hybrid DFT (HSE06) run on BaTeF6 in C2/m, on the lattice of SrTeF6 (remark: doubtful: a control may not isolate what it is meant to, or may not be quite as described) finished: calculated smallest direct gap = 5.511 eV
DFT-LDA run on orthorhombic SiS₂, -1.5% strain applied along the [100] axis finished: calculated smallest direct gap = 3.133 eV
TASK run on monoclinic SnBr₂ in C2/m, at a pressure of 2 GPa finished: calculated smallest direct gap = 2.872 eV; vs observed: SnBr2 (Pnma) at ambient pressure: band gap 3.4 eV
r2SCAN+D3(BJ) run on trigonal Ag₂RhO₂F in P-3m1 finished: calculated smallest direct gap = 0.493 eV
rVV10 run on rhombohedral Pb₂SnBr₆ in R-3m finished: calculated smallest direct gap = 2.031 eV
DFT (PBEsol) run on tetragonal AgZn₂AlS₄ in I-42m finished: calculated smallest direct gap = 1.816 eV
hybrid DFT (HSE06) run on Rb3Li2I5 in Immm finished: calculated smallest direct gap = 4.510 eV
HSE06+D3(BJ) run on Se in C2/m finished: calculated smallest direct gap = 1.101 eV; vs observed: Se (P3221): smallest direct gap 1.95 eV (at an unstated temperature)
PBE0 run on tetragonal Cs₂SnCl₅Br in I4mm finished: calculated smallest direct gap = 4.274 eV
GW (G0W0 from PBE) run on trigonal InGaP₂ in P3m1, at a pressure of 1 GPa finished: calculated smallest direct gap = 1.342 eV; vs observed: InGaP2 (alloy, F-43m) at ambient pressure: band gap 1.9 eV (295 K)
hybrid DFT (HSE06) run on alpha-TeO₂, +2.4% strain applied along the [100] axis finished: calculated smallest direct gap = 4.227 eV; vs observed: unstrained TeO2 (alpha-TeO2 (paratellurite), P41212): smallest direct gap 3.79 eV (powder, diffuse reflectance spectroscopy)
hybrid DFT (HSE06) run on orthorhombic GaAlPBi in Pmm2, with the lattice vectors of GaAlPSb finished: calculated smallest direct gap = 0.493 eV
r2SCANh run on tetragonal CsNaCdSe₂ in I-4m2 finished: calculated smallest direct gap = 2.341 eV
r2SCAN+rVV10 run on rhombohedral GaAl₂BP₄ in R3m, (0001) in-plane biaxial strain of +1.2% finished: calculated smallest direct gap = 1.117 eV
hybrid DFT (HSE06) run on ScGa2Al2N5 in R3m finished: calculated smallest direct gap = 3.791 eV, hole mass (harmonic mean over directions) = 0.685 m_e
hybrid DFT (HSE06) run on tetragonal RbMg₄P₂Sb in P4/mmm finished: calculated smallest direct gap = 1.687 eV
rev-vdW-DF2 run on orthorhombic Pb₄SnTe₅ in Immm finished: calculated smallest direct gap = 0.533 eV; vs observed: Pb0.8Sn0.2Te (alloy, Fm-3m): band gap 0.21 eV (300 K, p-type, near-surface region, from extrapolation of capacitance curve, electrolyte capacitance-voltage)
DFT (PBEsol) run on orthorhombic MgCd₄SeTe₄ in Imm2 finished: calculated smallest direct gap = 0.793 eV
HSE12s run on monoclinic ZnN₆ in P2₁/c, +1.5% equibiaxial strain in (100), other strain components zero finished: calculated smallest direct gap = 5.481 eV
hybrid DFT (HSE06) run on chalcopyrite ZnGeP2 in I-42d, -0.5% biaxial strain in the (110) plane finished: calculated smallest direct gap = 2.015 eV, energy relative to the unstrained cell = 0.575 meV/atom, mean in-plane stress, positive in tension = -0.924 GPa; vs observed: unstrained ZnGeP2 (chalcopyrite, I-42d): smallest direct gap 2.37 eV (300 K, A transition, pseudodirect material)
hybrid DFT (HSE06) run on monoclinic MgV₂S₆ in C2/m, +3% equibiaxial strain in (001), other strain components zero finished: calculated smallest direct gap = 1.492 eV
HLE16 run on c-Zr₃N₄, (001) in-plane biaxial strain of -2% finished: calculated smallest direct gap = 0.774 eV; vs observed: unstrained Zr3N4 (cubic Th3P4 type, I-43d): band gap 1.6 eV (direct; spectroscopy combined with theory, soft X-ray spectroscopy)
hybrid DFT (HSE06) run on orthorhombic Sn₂AlNbO₆ in Pmm2 finished: calculated smallest direct gap = 2.144 eV
evGW@r2SCAN run on monoclinic InB₃N₄ in Cm, (001) in-plane biaxial strain of +1% finished: calculated smallest direct gap = 2.072 eV